DFT results

| Crystal | Space group | System | Method | Remark | Result | observed |
|---|---|---|---|---|---|---|
| Ga2B3N3P2 | Cm | - | PBE | - | cell length a 9.888 Å; lattice parameter b 3.116 Å; length of lattice vector c 7.596 Å; volumetric mass density 4.372 g/cm^3; ⟨d_NN⟩ 1.730 Å; conventional unit-cell parameter β 116.5 ° | - |
| Fe2VTi | P4/mmm | +2.4% uniaxial strain along [001] | PBEsol | - | cell length a 2.842 Å; length of lattice vector c 5.929 Å; volumetric mass density 7.297 g/cm^3; ⟨d_NN⟩ 2.477 Å; distance from titanium to the closest atom in its first coordination shell 2.540 Å; longest Ti–X distance (X = first-shell neighbor) 2.540 Å | - |
| CoRu | P2/m | - | PBE | - | cell length a 4.438 Å; lattice parameter b 2.609 Å; length of lattice vector c 6.364 Å; volumetric mass density 10.82 g/cm^3; ⟨d_NN⟩ 2.542 Å; conventional unit-cell parameter β 90.29 ° | - |
| Mo3WS8 | P-6m2 | +0.75% uniaxial strain along [11-20] | PBE+D3(BJ) | - | cell length a 3.151 Å; length of lattice vector c 24.14 Å; volumetric mass density 5.799 g/cm^3; ⟨d_NN⟩ 2.399 Å; distance from molybdenum to the closest atom in its first coordination shell 2.397 Å; longest Mo–X distance (X = first-shell neighbor) 2.404 Å | - |
| Pb3Mg2S4Se | Imm2 | +1% biaxial strain in the (001) plane | PBEsol | - | cell length a 3.998 Å; lattice parameter b 5.841 Å; length of lattice vector c 20.12 Å; volumetric mass density 6.201 g/cm^3; ⟨d_NN⟩ 2.744 Å; distance from lead to the closest atom in its first coordination shell 2.813 Å | - |
| VTi3C2N2 | Cm | -2.4% biaxial strain in the (001) plane | PBEsol | - | cell length a 9.664 Å; lattice parameter b 2.901 Å; length of lattice vector c 5.217 Å; volumetric mass density 5.684 g/cm^3; ⟨d_NN⟩ 2.050 Å; distance from vanadium to the closest atom in its first coordination shell 2.023 Å | - |
| NbW2TiSi4 | Pmm2 | +0.8% uniaxial strain along [100] | PBE | - | cell length a 3.040 Å; lattice parameter b 7.757 Å; length of lattice vector c 5.192 Å; volumetric mass density 8.419 g/cm^3; ⟨d_NN⟩ 2.581 Å; distance from silicon to the closest atom in its first coordination shell 2.554 Å | - |
| CoIrGeSi | P21 | -1.5% uniaxial strain along [100] | PBE | - | cell length a 4.569 Å; lattice parameter b 4.811 Å; length of lattice vector c 4.819 Å; volumetric mass density 11.04 g/cm^3; ⟨d_NN⟩ 2.345 Å; distance from germanium to the closest atom in its first coordination shell 2.377 Å | - |
| Ni13Y3B2 | P6/mmm | at 1.5 GPa | PBEsol | - | cell length a 4.860 Å; length of lattice vector c 10.76 Å; volumetric mass density 7.934 g/cm^3; ⟨d_NN⟩ 2.297 Å; distance from yttrium to the closest atom in its first coordination shell 2.806 Å; longest Y–X distance (X = first-shell neighbor) 3.197 Å | Ni13Y3B2 (P6/mmm) at ambient pressure: a = 4.952, c = 10.906 Å (1.8 K, neutron powder diffraction) |
| SnCO4 | C2/m | - | PBEsol | - | cell length a 9.864 Å; lattice parameter b 5.305 Å; length of lattice vector c 6.804 Å; volumetric mass density 4.075 g/cm^3; ⟨d_NN⟩ 1.516 Å; conventional unit-cell parameter β 116.9 ° | - |
| MoVN2 | P4/mmm | at 6 GPa | PBEsol | - | cell length a 2.957 Å; length of lattice vector c 4.163 Å; volumetric mass density 7.976 g/cm^3; ⟨d_NN⟩ 2.082 Å; distance from molybdenum to the closest atom in its first coordination shell 2.082 Å; longest Mo–X distance (X = first-shell neighbor) 2.091 Å | - |
| Ir3CuAl12 | Pmm2 | at 10 GPa | r²SCAN | - | cell length a 4.278 Å; lattice parameter b 7.543 Å; length of lattice vector c 7.101 Å; volumetric mass density 6.985 g/cm^3; ⟨d_NN⟩ 2.437 Å; distance from copper to the closest atom in its first coordination shell 2.353 Å | - |
| K6FeBi5 | Pmmn | - | PBE | - | cell length a 5.635 Å; lattice parameter b 15.29 Å; length of lattice vector c 11.71 Å | - |
| SnGe4Si | P3m1 | -0.75% biaxial strain in the (11-20) plane | PBE | - | cell length a 4.127 Å; length of lattice vector c 10.09 Å; volumetric mass density 4.850 g/cm^3; ⟨d_NN⟩ 2.483 Å; distance from germanium to the closest atom in its first coordination shell 2.404 Å; longest Ge–X distance (X = first-shell neighbor) 2.664 Å | - |
| TiSiC2 | R3m | +1% biaxial strain in the (0001) plane | PBEsol | - | cell length a 3.201 Å; length of lattice vector c 15.90 Å; volumetric mass density 3.529 g/cm^3; ⟨d_NN⟩ 1.934 Å; distance from titanium to the closest atom in its first coordination shell 2.000 Å; longest Ti–X distance (X = first-shell neighbor) 2.064 Å | - |
| lead zirconate titanate 50/50 | P4/mmm | at 4.5 GPa | PBEsol | - | cell length a 4.022 Å; length of lattice vector c 7.961 Å; volumetric mass density 8.376 g/cm^3; ⟨d_NN⟩ 2.124 Å; distance from oxygen to the closest atom in its first coordination shell 1.892 Å; longest O–X distance (X = first-shell neighbor) 2.088 Å | - |
| quicksilver | P6/mmm | - | PBE | doubtful | cell length a 5.560 Å | - |
| PtNi4CuAl6 | Pm | +1.5% uniaxial strain along [010] | PBEsol | - | cell length a 6.475 Å; lattice parameter b 2.964 Å; length of lattice vector c 8.178 Å; volumetric mass density 7.318 g/cm^3; ⟨d_NN⟩ 2.491 Å; distance from nickel to the closest atom in its first coordination shell 2.454 Å | - |
| PtNbSe2Te2 | P2/m | - | PBE+D3(BJ) | - | cell length a 5.792 Å; lattice parameter b 3.685 Å; length of lattice vector c 6.739 Å; volumetric mass density 8.104 g/cm^3; ⟨d_NN⟩ 2.632 Å; conventional unit-cell parameter β 92.64 ° | - |
| orthorhombic CaCl2 | Pnnm | - | PBEsol | - | cell length a 6.202 Å; lattice parameter b 6.421 Å; length of lattice vector c 4.129 Å; volumetric mass density 2.241 g/cm^3; ⟨d_NN⟩ 2.720 Å | a = 6.261, b = 6.429, c = 4.167 Å (298 K, X-ray powder diffraction, on the paper's own axes), density = 2.2 g/cm³ (hydrophilite, X-ray) |
| ZrNb5N6 | R32 | - | r²SCAN | - | cell length a 5.200 Å; length of lattice vector c 16.70 Å; volumetric mass density 8.149 g/cm^3; ⟨d_NN⟩ 2.200 Å | - |
| GeSi3O8 | P-4m2 | - | r²SCAN | - | cell length a 5.318 Å; length of lattice vector c 7.553 Å; volumetric mass density 2.215 g/cm^3; ⟨d_NN⟩ 1.612 Å | - |
| CaCo2ZrO6 | R32 | at 4.5 GPa | PBEsol | - | cell length a 5.247 Å; length of lattice vector c 11.85 Å; volumetric mass density 6.084 g/cm^3; ⟨d_NN⟩ 1.924 Å; distance from cobalt to the closest atom in its first coordination shell 1.867 Å; longest Co–X distance (X = first-shell neighbor) 1.893 Å | - |
| Zr3HfC3N | R3m | -0.8% biaxial strain in the (11-20) plane | PBEsol | - | cell length a 3.259 Å; length of lattice vector c 31.78 Å; volumetric mass density 8.504 g/cm^3; ⟨d_NN⟩ 2.272 Å; distance from nitrogen to the closest atom in its first coordination shell 2.288 Å; longest N–X distance (X = first-shell neighbor) 2.337 Å | - |